DFT results

Within r²SCAN+D3(BJ)-ATM, ZnCd2C3N6 (space group C2/m, monoclinic) (under biaxial strain of +2% in the (010) plane) (remark: without LO-TO splitting) is found to have an ω_max(Γ) of 2034 cm⁻¹.

Within DFT (PBEsol), Ti2ZnAl3 (space group P63/mmc, hexagonal) is found to have an elastic stiffness c33 of 239.8 GPa, an elastic stiffness c44 of 82.94 GPa, a Poisson's ratio νH in the Hill approximation of 0.197, a longitudinal sound velocity vl (polycrystalline) of 7.412 km/s, an isotropic aggregate VS of 4.554 km/s and a Debye characteristic temperature from elastic data of 603.0 K.

Within HSEsol, MgY2N (space group P63/mmc, hexagonal) is found to have a computed electronic band gap of 0.0 eV.

Within DFT (r2SCAN), double perovskite NaLa2TaO6 is found to have a computed min. direct gap of 4.638 eV.

Be2Zn3Se4Te (space group R3m, rhombohedral) was studied in DFT (PBEsol), where its bulk modulus B0 equals 66 GPa.

Ti2PdZn (space group I4/mmm, tetragonal) was studied in hybrid DFT (HSE06), where its computed electronic band gap equals 0.0 eV.

SrPt3Tl2 (space group P6/mmm) was studied in PET-MAD-S 1.6 (machine-learned potential), where its softest optical mode frequency at q = 0 (negative if unstable) equals -46.83 cm⁻¹.

Within GW (G0W0@r²SCAN), SrZrO3 (space group Pnma) is found to have a computed min. direct gap of 5.544 eV.

Within DFT (PBEsol), TiNb2Mo3 (space group Cmmm) is found to have a DOS within ~0.2 eV of EF of 1.031 states/eV per atom, a G_VRH of 54.02 GPa, a polycrystalline Young's modulus (Hill) of 149.6 GPa, a Poisson's ratio νH in the Hill approximation of 0.385, a longitudinal sound velocity vl (polycrystalline) of 5.644 km/s and an isotropic aggregate VS of 2.445 km/s.

Y2VFeO2Se4 (space group C2/m, monoclinic) was studied in AM05 (remark: doubtful: it includes the strain energy of another functional's geometry), where its E_f equals -1.8 eV per atom.

Within PET-OMat-S (machine-learned potential), ilmenite-type LiNbO3 (space group R-3) (+1% biaxial strain in the (0001) plane, other dimensions held) is found to have an energy relative to the unstrained structure of 2.023 meV atom⁻¹ and an average in-plane stress (σxx + σyy)/2 (tensile > 0) of 2.775 GPa.

Within hybrid DFT (HSE06), ScGaAlN3 (space group I4mm, tetragonal) (under biaxial strain of +3% in the (110) plane) is found to have a computed electronic band gap of 2.0 eV.

Within r²SCAN+rVV10, HfSe2Br2 (space group C2/m, monoclinic) is found to have a me* of 0.63 m_0.

Within DFT (r2SCAN), ordered AlP0.6As0.2Sb0.2 (space group R3m, rhombohedral) is found to have an E_f of -0.6 eV per atom.

Be3Hg5S6Se2 (space group P3m1, trigonal) was studied in DFT (LDA), where its cell volume per atom equals 21 A^3/atom.

Ti2FeZn3 (space group R-3m, rhombohedral) was studied in MACE-MPA-0 (machine-learned potential), where its E_f equals -0.1 eV per atom.

Within DFT (PBEsol), Ta2Cu (space group I4/mcm) is found to have a bulk modulus B0 of 216 GPa.

Within DFT (PBEsol), ScInGaAl (space group Pmmm) is found to have a softest optical mode frequency at q = 0 (negative if unstable) of 109.1 cm⁻¹.

MgZn2N2 (space group P-3m1, trigonal) (+2% (0001) biaxial strain, out-of-plane dimension fixed) was studied in DFT (LDA), where its computed electronic band gap equals 0.2 eV.

Within rVV10, Hf2TaSe3Te3 (space group P3m1) is found to have an E_f of -0.8 eV per atom.

Within DFT (PBEsol), PtPd2Al (space group I4/mcm, tetragonal) is found to have a DOS within ~0.4 eV of EF of 0.584 states/eV per atom.

hexagonal zinc selenide was studied in PBEsol on HSE06 bands + SOC, where its μh,ab (300 K) equals 73.17 cm2/V·s, its hole drift mobility μp (∥ c, T = 300 K) equals 42.42 cm2/V·s, its hole mobility along the stress direction at 300 K equals 73.17 cm2/V·s and its μp (⊥ stress, avg., 300 K) equals 57.80 cm2/V·s. When ZnSe (F-43m) is measured, the hole mobility is 28 cm²/(V s) (300 K, undoped), the hole mobility is 28 cm²/(V s) (298 K) and the hole mobility is 50 cm²/(V s) (295 K, drift mobility, time of flight).

Au3Sn6BiSb2 (space group C2/m) (+1.5% uniaxial strain along [001], other dimensions held) was studied in PET-OMat-S (machine-learned potential), where its energy relative to the unstrained structure equals 1.623 meV atom⁻¹ and its applied uniaxial stress (σ > 0 for tension) equals 1.277 GPa.

ZrScRh10 (space group C2/m, monoclinic) (-0.75% [100] uniaxial strain) was studied in DFT (r2SCAN), where its computed electronic band gap equals 0.0 eV.

Within PET-MAD-S 1.6 (machine-learned potential), ordered Sr0.25Ca0.75Te0.5S0.5 (space group Cmmm, orthorhombic) is found to have a bulk modulus B0 of 45 GPa.

potassium tantalate (KTaO3) (space group Cmmm, orthorhombic) was studied in DFT (r2SCAN) (remark: doubtful: two programs disagree under PBEsol), where its softest optical mode frequency at q = 0 (negative if unstable) equals 40.98 cm⁻¹.

Sc2MnOs2Sn (space group P-3m1, trigonal) was studied in DFT (r2SCAN), where its net magnetic moment μ equals 0.5 Bohr magnetons per atom.

Fr4AuBr3 (space group Cmmm) was studied in r²SCAN+SOC, where its me* equals 0.58 m_0.

Within DFT (r2SCAN), MoCl3 (space group R-3c) is found to have a largest atomic spin magnetic moment of 2.141 μB.

Y2SbSe (space group P4/mmm, tetragonal) was studied in DFT (r2SCAN), where its DOS within ~0.2 eV of EF equals 0.352 states/eV per atom and its mean Fermi velocity ⟨vF⟩ equals 7.267 10⁵ m/s.

Within TASK, Cs2KInBr4 (space group P2/m, monoclinic) (P = 3 GPa) is found to have a computed electronic band gap of 4.4 eV.

HfZrC (space group Pmn21, orthorhombic) was studied in HSE03, where its cell volume per atom equals 17 A^3/atom.